Computed values

crystal, space group, system, method, remark, result, expt.
Ag3As2FrRb2, R-3m, -, DFT (PBEsol), -, theoretical largest energy gap near the Fermi level 1.154 eV; theoretical HOMO-LUMO gap 1.154 eV, -
MoNbSe4, Pmma, -, GFN1-xTB (tight binding), -, volume 18.9 A^3/atom, -
Al2Ru, I4/mmm, "(0 0 1) facet, 8.4 Å thick", MACE-MPA-0 (machine-learned potential), -, surface energy per unit area 1.59 J m⁻², -
ordered PdTe0.5SeS0.5, P21, "(1 0 0) facet, 18.3 Å thick", MS-PBEl, -, DOS within ~0.2 eV of EF 0.328 states/eV per atom, -
HfNi6Sb, P4/mmm, "neutral Ni vacancy (V(Ni)) (next to 8 Ni and 4 Sb), supercell size: 32 atoms, reference: pure elements", r2SCAN+rVV10, -, defect formation energy 0.75 eV, -
In3PtSn2Y3, P-62m, -, r2SCAN+D3(BJ)-ATM, -, volume 24.1 A^3/atom, -
CaGe2PdPt, I-4m2, -, optB88-vdW, doubtful: it includes the strain energy of another functional's geometry, ΔEf -0.68 eV/atom, -
Hf2ScZn9, C2/m, "Cd at the Zn position (Cd(Zn)) (site 2 of 3), on 1 of 27 sublattice sites", N12, -, DOS within ~0.4 eV of EF 0.647 states/eV per atom, -
TiS2I2, -, sheet, vdW-DF-C09, -, IP 5.70 eV, -
AlCu7, Fm-3m, "Zn at the Al position (Zn(Al)), on 1 of 4 sublattice sites", DFT (LDA), -, energy of substitution 0.52 eV, -
AgPd12Sn3, P4/mmm, "Cd at the Sn position (Cd(Sn)) (site 1 of 2), on 1 of 6 sublattice sites", optPBE-vdW, doubtful: it includes the strain energy of another functional's geometry, energy of substitution 0.83 eV, -
ordered Cd0.4Zn0.6S0.2Se0.8, C2, "Li at the Zn position (Li(Zn)) (next to 1 S and 3 Se), on 1 of 9 sublattice sites", hybrid DFT (HSE06), -, theoretical HOMO-LUMO gap 0.000 eV, -
Ba3SrAu4, Im-3m, "neutral N interstitial, 32-atom cell", DFT (r2SCAN), -, DOS within ~0.4 eV of EF 0.630 states/eV per atom, -
AsGa3PSb, P-4m2, "Bi at the As position (Bi(As)), on 1 of 4 sublattice sites", DFT (PBEsol), -, energy of substitution 1.02 eV, -
ordered Sr0.5Ca0.5TiO3, I-42m, "(1 0 0) facet, 5.4 Å thick", DFT (r2SCAN), -, theoretical band gap Eg 3.61 eV, -
C2SbSiTi4, P-6m2, "(11-20) facet, 7.8 Å thick", hybrid DFT (HSE06), -, electron work function 3.74 eV, -
LuVO4 (lutetium orthovanadate), C2/c, "Y at the vanadium position (Y(V)), on 1 of 4 sublattice sites", vdW-DF-C09, -, cell spin magnetic moment 2 Bohr magnetons; maximum spin magnetic moment on a single atom 0.575 Bohr magnetons, -
MnAl (manganese aluminum), Pm-3m, -, BEEF-vdW, -, DOS within ~0.4 eV of EF 0.982 states/eV per atom; spin polarization near EF -75.12 %; maximum spin magnetic moment on a single atom 1.869 Bohr magnetons, "MnAl (τ, P4/mmm): ordered moment 1.94 μB (for Mn)"
Co2Pt6Ni, Fmmm, "(010) surface, 16.8 Å film", DFT (PBEsol), -, DOS within ~0.2 eV of EF 1.023 states/eV per atom; spin polarization near EF -43.58 %; maximum spin magnetic moment on a single atom 2.060 Bohr magnetons, -
AsI6Li2Tl, -, "(11-20)-oriented film, film thickness ~11 Å, plane indexed on the ordered lattice, Br replacing the outermost I atoms", DFT (LDA), doubtful: a label or description may not fit the structure that was computed, conduction band minimum below the vacuum level 4.65 eV, -
BiIn3S6, P21/m, -, DFT (r2SCAN), -, lattice parameter along the a axis 10.81 Å; b lattice parameter 3.889 Å; c-axis length 12.63 Å; ρ 5.147 g/cm3; average nearest-neighbor distance ⟨dNN⟩ 2.549 Å; interaxial angle β in the conventional cell 115.0 degrees, -
MnSi2Zr6, P-62m, "Bi at the Si position (Bi(Si)), with 16.7% bismuth", v2-sregTM, -, DOS within ~0.4 eV of EF 1.043 states/eV per atom, -
Al3As2CuSe2, P-4m2, "Sn at the Al position (Sn(Al)) (next to 2 As and 2 Se), on 1 of 12 sublattice sites", DFT (r2SCAN), -, lattice parameter along the a axis 4.008 Å; c-axis length 11.31 Å; mean distance between the dopant and its 4 nearest neighbours 2.691 Å; ΔV/V (per-atom volumes) 2.197 %, -
Ni3Sn2, R-3m, "(10-11) surface, 13.2 Å film", DFT (PBEsol), -, electron work function 4.53 eV, -
CdCl2OPb, P21/c, "(0 0 1) facet, 8.9 Å thick", DFT (LDA), doubtful: it includes the strain energy of another functional's geometry, surface energy per unit area 0.59 J m⁻², -
Ag2Ba4Ga, R-3m, -, vdW-DF3-opt1, -, DOS within ~0.4 eV of EF 0.842 states/eV per atom, -
FeGa3, P42/mnm, -, hybrid DFT (HSE06), doubtful: it includes the strain energy of another functional's geometry, ΔEf 0.05 eV/atom, "formation enthalpy -99.2 kJ/mol, or -0.257 eV/atom (powder, 298 K, direct synthesis calorimetry)"
HfMnO4, P2/c, -, PBEsol+DMFT, not the ground state, largest screened d-shell local moment in the paramagnetic phase 2.932 Bohr magnetons; maximum short-time (τ = 0) d-shell moment 3.127 Bohr magnetons, -
SbScSe2Te, Cm, -, mBEEF, doubtful: it includes the strain energy of another functional's geometry, ΔEf -0.90 eV/atom, -
ordered Hf0.75Ti0.25S1.5Se0.5, Cm, -, HSE06+D3, -, theoretical min. direct gap 1.196 eV, -
CuFHO, P21/c, -, DFT (r2SCAN), -, theoretical HOMO-LUMO gap 1.484 eV, -
Gd2Si2O7 (gadolinium pyrosilicate), C2/m, "Sb at the Si position (Sb(Si)), on 1 of 6 sublattice sites", hybrid DFT (HSE06), doubtful, theoretical largest energy gap near the Fermi level 2.283 eV, -